According to MACE-MPA-0 (machine-learned potential), SnCSe₄ (C2/m) has a volume of 27.8 Å³ per atom. At the PBE level, ZrSnO₃ (Pm-3m) (cell parameters taken from PbZrO₃) shows a calculated energy gap of 1.75 eV. At the SCAN level, WGeSi (I4mm) (+1.5% (001) biaxial strain) shows a density of states within about 0.2 eV of the Fermi energy of 0.094 states/eV per atom. At the PBEsol level, Sn₂Cu₃Ni₃ (P-6m2) (shear strain of +4.5% between the [11-20] and [1-100] directions) shows a density of states within about 0.2 eV of the Fermi energy of 0.516 states/eV per atom, an E_strain of 3.916 meV per atom and a σ_shear of 2.193 GPa. At the optB86b-vdW level, Ru₅NbAl₄ (P4/m) (shear strain of +3% between the [110] and [001] directions) shows a density of states within about 0.2 eV of the Fermi energy of 0.560 states/eV per atom. In experiments on Cu (Fm-3m), the C44 is 75.3 GPa (cubic, single crystal, 298 K, adiabatic), the Poisson's ratio is 0.343 (rolled), the longitudinal speed of sound is 4700 m/s (typical value), the transverse speed of sound is 2.325 km/s (polycrystal, 295 K) and the Debye temperature is 340 K (approximate value). At the rev-vdW-DF2 level, fcc Cu shows a second-order elastic constant C44 of 80.83 GPa, a Poisson's ratio (Hill) of 0.342, a polycrystalline longitudinal sound velocity of 4.908 km s⁻¹, a vt (polycrystal) of 2.404 km s⁻¹ and an elastic-constant Debye temperature TD of 354.2 K. According to SevenNet-l3i5 (machine-learned potential), GaInAl₂O₆ (P-3m1) has a volume of 10.6 Å³ per atom. According to MACE-MPA-0 (machine-learned potential), PdFe₄ (Fmmm) has a volume of 12.9 Å³ per atom.